Simulation summary

r2SCAN+D3(BJ) predicts that YLiI2Br2 (space group #10) has a volume of 33.2 A^3/atom.
PET-MAD-S 1.6 (machine-learned potential) predicts that YPtPdIn intermetallic (space group #216) has a volume of 19.3 A^3/atom.
HSE06 hybrid DFT gives AlInCu2S3Se (space group #1) a volume of 20.8 A^3/atom.
HSE06 hybrid DFT predicts that Sr5SSe4 (space group I4/mmm) has a volume of 30.2 A^3/atom.
PET-OMAD-S+D3(BJ) (machine-learned potential) predicts that In4Al2PAs5 (space group #1) has a volume of 25.0 A^3/atom.
MACE-MPA-0 (machine-learned potential) predicts that Mg2Zn4Se2S3Te (space group Cm) has a volume of 23.9 A^3/atom.
r2SCAN meta-GGA gives zirconium oxide (Zr2O) (space group #164) a volume of 16.1 A^3/atom.
DFT (PBEsol) predicts that ZnPb3STe3 (space group #38) has a volume of 30.9 A^3/atom.
r2SCAN meta-GGA gives SrHN (space group #107) a volume of 14.3 A^3/atom.
r2SCAN meta-GGA gives Mg5S4Te (space group #87) a volume of 19.3 A^3/atom.
r2SCAN meta-GGA gives SnIrMn2Sc3Ge2 (space group #38) a volume of 18.1 A^3/atom.
rev-vdW-DF2 predicts that BaCdPBr (space group R3m) has a volume of 30.6 A^3/atom.
r2SCAN+rVV10 gives MoCoRhCu (space group I-4m2) a volume of 12.5 A^3/atom.
DFT (PBEsol) gives indium mercury telluride (In6HgTe4) (space group #2) a volume of 29.8 A^3/atom.
PET-OMAD-S (machine-learned potential) gives ScV4Ru5 (space group P4/mmm) a volume of 13.7 A^3/atom.
HSEsol gives BaSrMg12Zn8 intermetallic (space group #187) a volume of 21.5 A^3/atom.
HSE06 hybrid DFT predicts that rubidium sodium rhodium fluoride (Rb2NaRhF6) (space group #225) has a volume of 15.6 A^3/atom. Experimentally, Rb2NaRhF6 (Fm-3m) has a volume of 15.31 Å³/atom (diffraction).
r2SCAN meta-GGA predicts that Cr2Ag2SbS6 (space group C2/m) has a volume of 22.7 A^3/atom.
r2SCAN meta-GGA predicts that GaBa2AsP (space group #59) has a volume of 31.1 A^3/atom.
MACE-MPA-0 (machine-learned potential) gives SrPtIn intermetallic (space group #62) a volume of 25.3 A^3/atom.
PET-MAD-S 1.6 (machine-learned potential) predicts that In4NP2As (space group Cm) has a volume of 23.4 A^3/atom.
r2SCAN meta-GGA gives RuCs2F2Br4 (space group #139) a volume of 32.7 A^3/atom.
SevenNet-0 (machine-learned potential) predicts that yttrium iridium rhodium oxide (Y5IrRhO12) (space group #5) has a volume of 13.5 A^3/atom.
PET-OMat-S (machine-learned potential) gives ScPt4In3 intermetallic (space group #12) a volume of 18.8 A^3/atom.
PET-OMAD-S (machine-learned potential) gives La3Ir2PtSn3 intermetallic (space group #189) a volume of 22.7 A^3/atom.
r2SCAN meta-GGA gives NiCu2Pt6WMo2 (space group #38) a volume of 14.2 A^3/atom.
r2SCAN+D3(BJ) gives NbW3S8 (space group Pm) a volume of 18.1 A^3/atom.
DFT (PBEsol) predicts that HfRhPdSn intermetallic (space group #216) has a volume of 17.0 A^3/atom.
r2SCAN meta-GGA predicts that rock-salt SnTe (space group #225) has a volume of 32.4 A^3/atom. Experiment gives it a volume of 31.55 Å³/atom (diffraction).
PET-MAD-S 1.6 (machine-learned potential) gives Zr2Ti4MoN7 (space group C2/m) a volume of 10.4 A^3/atom.
DFT (PBEsol) gives sodium calcium phosphide (NaCaP) (space group #216) a volume of 25.2 A^3/atom.
r2SCAN meta-GGA predicts that NbRh intermetallic (space group #51) has a volume of 15.6 A^3/atom. When NbRh (P4/mmm) is measured, the volume is 15.38 Å³/atom (diffraction).